First-principles data

Ba2Si (Fm-3m) by HSE -> computed E$_{gap}$ 0.39 eV
La$_{3}$MgSb$_{2}$ (P$\bar{4}$m2, no. 115) by r²SCAN -> computed E$_{gap}$ 0.00 eV
CsBa$_{3}$SnBi (R3m, no. 160) by r²SCAN -> computed E$_{gap}$ 0.62 eV
GaSBr (Pnma, no. 62) by r2SCAN+rVV10 -> computed E$_{gap}$ 2.61 eV
Rb$_{3}$As (P6$_{3}$/mmc, no. 194) by HSE -> computed E$_{gap}$ 0.39 eV
KNaSiF$_{6}$ (P312, no. 149) by HSE -> computed E$_{gap}$ 9.26 eV
RbNaP$_{2}$O$_{6}$ (P1, no. 1) by DD-RSH-CAM with spin-orbit coupling -> computed E$_{gap}$ 10.12 eV
LuTaO$_{4}$ (I4$_{1}$/amd, no. 141) by r²SCAN -> computed E$_{gap}$ 4.89 eV
PaP$_{2}$S$_{6}$ (R$\bar{3}$, no. 148) by r²SCAN -> computed E$_{gap}$ 0.65 eV
TaNb$_{3}$O$_{10}$ (P1, no. 1) by r²SCAN -> computed E$_{gap}$ 3.16 eV
PtCu$_{3}$Al$_{8}$ (Pm$\bar{3}$m, no. 221) by r²SCAN -> computed E$_{gap}$ 0.00 eV
rock-salt BN by HSE -> computed E$_{gap}$ 2.19 eV [observed: BN (hexagonal, P63/mmc): band gap = 6.4 eV (approximate)]
LuAsOI (P$\bar{3}$m1, no. 164) by HSE -> computed E$_{gap}$ 1.44 eV
cubic perovskite BaZrO$_{3}$ by HSE -> computed E$_{gap}$ 4.69 eV [observed: optical gap = 4.76 eV (assuming an indirect gap, at an unstated temperature, from a Tauc plot of transmission, on a single crystal)]
Ba$_{2}$SrIn$_{2}$O$_{6}$ (I4/mmm, no. 139) by DD-r2SCANH with spin-orbit coupling -> computed E$_{gap}$ 3.16 eV
Ba$_{2}$ZnTeO$_{6}$ (Fm$\bar{3}$m, no. 225) by DD-r2SCANH with spin-orbit coupling -> computed E$_{gap}$ 3.75 eV [observed: Ba2ZnTeO6 (12-layer polytype, R-3m): band gap = 3.52 eV (powder, UV-visible absorption)]
K3SbSe3S (R3c) by HSE -> computed E$_{gap}$ 2.57 eV
K$_{2}$Na$_{2}$Ag$_{2}$Se$_{3}$ (I4mm, no. 107) by HSE -> computed E$_{gap}$ 1.63 eV
Ra$_{2}$NiCl$_{6}$ (Fm$\bar{3}$m, no. 225) by r2SCAN+rVV10 -> computed E$_{gap}$ 2.41 eV
LaP$_{3}$O$_{9}$ (P2$_{1}$/c, no. 14) by HSE -> computed E$_{gap}$ 7.60 eV
TlCuO$_{2}$ (Cmcm, no. 63) by HSE -> computed E$_{gap}$ 1.54 eV
NaCaAg$_{2}$Te$_{4}$ (I4mm, no. 107) by r2SCAN+rVV10 -> computed E$_{gap}$ 0.00 eV
Li$_{3}$NbS$_{4}$ (P$\bar{4}$3m, no. 215) by GW (G0W0 from r2SCAN) -> computed E$_{gap}$ 5.07 eV
Sc$_{2}$(SCN)$_{4}$S (C2/m, no. 12) by LDA -> computed E$_{gap}$ 0.38 eV